{"compound": "SrSn2Se4", "space_group": "Fdd2", "observed": "a = 21.892, b = 21.893, c = 13.547 Å (293 K, diffraction, on the paper's own axes)", "method": "PBE", "a-axis lattice constant [Å]": 21.729, "cell parameter along the b axis [Å]": 21.812, "lattice parameter c [Å]": 14.777}
{"compound": "Ba2GdInSe5", "space_group": "Cmc21", "observed": "volume = 29.57 Å³/atom (153 K, diffraction)", "method": "LDA", "volume [Å^3/atom]": 28.0}
{"compound": "cubic Laves phase NdIr2", "observed": "volume = 18.33 Å³/atom (diffraction)", "method": "r2SCAN0", "volume [Å^3/atom]": 18.3}
{"compound": "B6P", "space_group": "R-3m", "observed": "Debye temperature = 1160 K (boron carbide type, from elastic constants, sound velocities)", "method": "r2SCAN+D3", "speed of sound for longitudinal waves [km s⁻¹]": 13.6, "transverse elastic wave velocity [km s⁻¹]": 8.84, "Debye temperature θD [K]": 1406}
{"compound": "CePt2", "space_group": "Fd-3m", "method": "LDA", "site-resolved spin magnetic moment of Ce [μB]": 0.49}
{"compound": "B11 TiAu", "observed": "TiAu (Pm-3m): volume = 17.23 Å³/atom (diffraction)", "method": "PBEsol", "volume [Å^3/atom]": 16.4}
{"compound": "schafarzikite (FeSb2O4)", "method": "HSE06", "theoretical bandgap [eV]": 2.05}
{"compound": "B2 ZrCo", "space_group": "Pm-3m", "observed": "a = 3.197 Å (B2)", "method": "BLYP", "a-axis lattice constant [Å]": 3.234}
{"compound": "TlTaS3", "space_group": "Pnma", "system": "on the r2SCAN structure", "observed": "optical gap = 0.78 eV (at an unstated temperature)", "method": "G₀W₀@r2SCAN", "theoretical bandgap [eV]": 1.41}
{"compound": "spinel CdIn2O4", "method": "r2SCAN+D4", "enthalpy of formation [eV per atom]": -1.74}
{"compound": "Tl2SnS3", "space_group": "C2/m", "method": "r2SCAN+rVV10", "cohesive energy [eV per atom]": 3.40}
{"compound": "Hg2SO4", "space_group": "P2/c", "observed": "a = 6.28, b = 4.427, c = 8.367 Å (X-ray diffraction, on the paper's own axes)", "method": "LDA", "a-axis lattice constant [Å]": 6.231, "cell parameter along the b axis [Å]": 4.334, "lattice parameter c [Å]": 8.218, "crystallographic angle β [degrees]": 92.02}
{"compound": "FeGa3", "space_group": "P42/mnm", "observed": "Debye temperature = 382 K (single crystal, calorimetric, T^3 term of heat capacity below 3 K)", "method": "r2SCAN+D4", "speed of sound for longitudinal waves [km s⁻¹]": 5.61, "transverse elastic wave velocity [km s⁻¹]": 3.29, "Debye temperature θD [K]": 434}
{"compound": "rutile MgF2", "system": "on the r2SCAN structure", "observed": "band gap = 12.4 eV (reflectance)", "method": "G0W0 and the Bethe-Salpeter equation, for the lowest exciton, which may be dark or indirect", "theoretical optical bandgap (Eg^opt) [eV]": 10.95}
{"compound": "B2 ScPt", "space_group": "Pm-3m", "observed": "a = 3.268 Å", "method": "AM05", "a-axis lattice constant [Å]": 3.257}
{"compound": "1T-TiSe2", "observed": "C33 = 39 GPa (trigonal, single crystal, inelastic neutron scattering), C44 = 14.3 GPa (trigonal, single crystal, inelastic neutron scattering), C66 = 39 GPa (trigonal, single crystal, inelastic neutron scattering)", "method": "r2SCAN+rVV10", "C33 [GPa]": 39.2, "C44 [GPa]": 13.7, "C66 [GPa]": 46.3}
{"compound": "D022 VNi3", "observed": "volume = 11.31 Å³/atom (diffraction)", "method": "PBE0", "volume [Å^3/atom]": 10.7}
{"compound": "cubic CrN", "observed": "a = 4.14 Å (X-ray diffraction)", "method": "r2SCAN+D3", "a-axis lattice constant [Å]": 4.127}
{"compound": "Magnéli phase W10O29", "method": "vdW-DF3-opt2", "magnetization M [Bohr magnetons per atom]": 0.00}
{"compound": "Pb2NbO2(SeO3)2Cl", "space_group": "P21", "method": "HSE06", "enthalpy of formation [eV per atom]": -1.45}
{"compound": "CoCO3", "space_group": "R-3c", "observed": "volume = 9.39 Å³/atom (diffraction)", "method": "r2SCAN+rVV10", "volume [Å^3/atom]": 9.1}
{"compound": "La2O2Te", "space_group": "I4/mmm", "system": "on the r2SCAN structure", "method": "DD-RSH-CAM with spin-orbit coupling", "theoretical bandgap [eV]": 2.88}
{"compound": "rock-salt HfN", "observed": "Debye temperature = 421 K (B1, calorimetric, computed per mole of metal atoms only, low-temperature specific heat)", "method": "B3LYP", "Debye temperature θD [K]": 490}
{"compound": "inverse spinel MgIn2S4", "space_group": "Imma", "method": "SCAN", "G_iso [GPa]": 30.6, "Young's modulus (isotropic average) [GPa]": 81.1, "ν_iso": 0.324}
{"compound": "LuCoC2", "space_group": "Amm2", "method": "optB88-vdW", "magnetization M [Bohr magnetons per atom]": 0.00}
{"compound": "BaZnP2O7", "space_group": "P-1", "method": "PBE", "electronic part of the relative permittivity (εel)": 2.94}
{"compound": "rutile FeF2", "observed": "volume = 12.16 Å³/atom (diffraction)", "method": "r2SCAN+U", "volume [Å^3/atom]": 12.2}
{"compound": "Mn3Al2Si3O12", "space_group": "Ia-3d", "observed": "volume = 9.78 Å³/atom (205 K, diffraction)", "method": "optB86b-vdW", "volume [Å^3/atom]": 9.9}
{"compound": "NaCaB5O6(OH)6·5H2O", "space_group": "P-1", "method": "PBE", "bulk modulus B0 [GPa]": 31}
{"compound": "SnNb2O6", "space_group": "C2/c", "observed": "SnNb2O6 (C2/c): a = 17.12 Å (film, 20 nm, X-ray diffraction, on the paper's own axes)", "method": "r2SCAN+rVV10", "a-axis lattice constant [Å]": 17.083, "cell parameter along the b axis [Å]": 4.879, "lattice parameter c [Å]": 5.550, "crystallographic angle β [degrees]": 91.02}
{"compound": "B19 TiPt", "space_group": "Pmma", "method": "r2SCAN+rVV10, corrected for spin-orbit coupling", "enthalpy of formation [eV per atom]": -0.99}
{"compound": "wurtzite-stannite Li2CdGeS4", "method": "rVV10", "enthalpy of formation [eV per atom]": -0.91}